crystal  space group  case  lab value  theory  remark  result
Pt₃Ni₃GeSi₂  #119  at 2 GPa  -  PBEsol  -  D(E) averaged from about 0.2 eV below to about 0.2 eV above E_F 0.322 states/eV per atom
Sn  P6/mmm  -  Sn (I41/amd): volume = 27.05 Å³/atom (diffraction)  GFN1-xTB (tight binding)  -  cell volume per atom 22 Å3/atom
IrCuO₄  #109  -  -  PET-OMat-S (machine-learned potential)  -  bulk modulus B 184 GPa
PbCd₂S₃  #156  -  -  MACE-MPA-0 (machine-learned potential)  -  elastic modulus C11 40.04 GPa; elastic modulus C12 48.35 GPa; elastic modulus C13 30.00 GPa; elastic modulus C33 69.89 GPa; elastic modulus C44 -22.68 GPa
InGa3N3Sb  Cm  -1.2% biaxial strain in the (001) plane  -  AM05  doubtful  energy relative to the unstrained structure 1.428 meV per atom
Ni₂B₃  #194  -  -  LDA  -  D(E) averaged from about 0.2 eV below to about 0.2 eV above E_F 0.392 states/eV per atom
Zr₂PdMn₃Al₂  #156  -  -  PBEsol+DMFT  -  largest long-lived d-shell local moment in the paramagnetic state 2.786 μ_B; highest instantaneous on-site magnetic moment of the d electrons 3.134 μ_B
LaYSbBi  #160  [11-20] axis strained by +2%, remaining dimensions unchanged  -  HISS+SOC  -  D(E) averaged from about 0.2 eV below to about 0.2 eV above E_F 0.103 states/eV per atom
Rh₃NiGa₂  #164  [1-100] axis strained uniaxially by -1%  -  PBEsol  -  magnetization M 0.2 Bohr magnetons per atom
InGa2Se4  P-42m  -1.2% biaxial strain in the (100) plane  -  BEEF-vdW  -  cell volume per atom 29 Å3/atom
SiCoGe  #62  [010] axis strained uniaxially by -1%  -  PBEsol  -  cell volume per atom 14 Å3/atom
Nb3Co2NiSi3  P3m1  -1% uniaxial strain along [0001]  -  r2SCAN  -  average strain perpendicular to the loading direction 0.327 %
Sn₂ZnS₃  #139  -  -  rVV10  -  formation enthalpy -0.6 eV/atom
FePtPd₃Cu₃  #25  -  -  PBEsol+DMFT  -  largest long-lived d-shell local moment in the paramagnetic state 2.866 μ_B; highest instantaneous on-site magnetic moment of the d electrons 2.979 μ_B
Rb₃KCd₂Pb₂  #6  -  -  r2SCAN  doubtful: the gap is so narrow that the bands may be inverted  conduction-band effective mass 0.63 m_e
NiO  #139  120° spin spiral  NiO (Fm-3m): optical gap = 3.8 eV (at an unstated temperature, by optical reflectance)  LDA  -  calculated bandgap energy 0.0 eV
Hf₉Ni₁₁  #87  at 4 GPa  -  r2SCAN  -  ΔV/V -2.313 %
Zr₃Pt₂Si₄  #12  -  -  PET-OMat-S (machine-learned potential)  -  polycrystalline shear modulus in the Voigt-Reuss-Hill approximation 66.25 GPa; isotropic Young's modulus in the Voigt–Reuss–Hill (VRH) scheme 174.7 GPa; Poisson's ratio (Hill) 0.318; longitudinal acoustic velocity (polycrystalline average) 5.410 km/s; polycrystalline transverse sound velocity 2.793 km/s; Debye temperature derived from elastic moduli 363.1 K
RuRhCo₂Al₄  #139  +1.5% (001) biaxial strain, out-of-plane dimension fixed  -  LDA  -  D(E) averaged from about 0.2 eV below to about 0.2 eV above E_F 0.307 states/eV per atom
CsRb₃Cd₄O₂S₄  #1  -  -  PBEsol  -  calculated bandgap energy 1.6 eV
Ca₂SiSe₄  #11  -  -  HSE06  -  average Se-site bond length (first coordination sphere) 2.258 Å
Li2AuTaSe2S2  Fmm2  on the lattice of Li2AgTaSe2S2  -  GW (G₀W₀@HSE06)  -  calculated smallest direct gap 2.197 eV
Fe₂Co₇Pt₃  #8  -  -  EAM (force field)  -  bulk modulus B 186 GPa
VInF₃  #221  -  -  r2SCAN+rVV10  doubtful: it includes the strain energy of another functional's geometry  formation enthalpy -2.6 eV/atom
Ba3CoNb2O9  P-3m1  -  -  PBEsol+DMFT  -  calculated bandgap energy 2.0 eV
Cu₂CdGeS₄  #5  -  -  PBEsol  -  relative energy vs. I-42m ordering 13.94 meV per atom
α-oxygen (O)  -  [010] axis strained uniaxially by +1%  -  HSE06+D3  -  maximum site-projected spin moment 0.831 μ_B; energy relative to the unstrained structure -0.123 meV per atom; σ (uniaxial, tension positive) 0.054 GPa
Co₂Cu₇Sn₃  #156  -  -  SevenNet-0 (machine-learned potential)  -  cell volume per atom 14 Å3/atom
V₂O₅  #51  keeping the Ta₂O₅ lattice  -  PBEsol  -  D(E) averaged from about 0.4 eV below to about 0.4 eV above E_F 0.260 states/eV per atom
C₆H₁₄O₅  #5  at 3 GPa  -  HSE06+D3  -  calculated bandgap energy 7.7 eV
Ru₅Rh  #12  -  -  r2SCAN+rVV10  -  D(E) averaged from about 0.4 eV below to about 0.4 eV above E_F 0.856 states/eV per atom
RbLiSiF₆  #149  -  -  r2SCAN  -  formation enthalpy -3.4 eV/atom